With r2SCAN meta-GGA, we obtain for LaIr2B2C in I4/mmm, No. 139 a ρλ along the c-axis of 17.59 10⁻¹⁶ Ω m².

With PET-OMAD-S (machine-learned potential), we obtain for Ge3SnSeTe3 in P4/mmm, No. 123 a GH of 24.67 GPa, a Young's modulus (Voigt–Reuss–Hill average) of 63.76 GPa, a second-order elastic constant C11 of 87.46 GPa, a second-order elastic constant C12 of 59.57 GPa, a second-order elastic constant C13 of 7.28 GPa and a second-order elastic constant C33 of 137.4 GPa.

Calculations on CuPS3 in P4_2/mnm, No. 136 (8 GPa) with DFT-LDA yield a theoretical direct band gap of 0.789 eV. In the lab, CuPS3 (P42/mnm) at ambient pressure shows a band gap of 2.2 eV (298 K, UV-vis diffuse reflectance).

Calculations on TiAu4 in I4/m, No. 87 (-1.5% axial strain in the [100] direction) with DFT (PBEsol) yield a density of states within about 0.2 eV of the Fermi energy of 0.698 states/eV per atom, an elastic strain energy of 1.250 meV atom⁻¹ and a uniaxial tensile stress (negative in compression) of -1.376 GPa.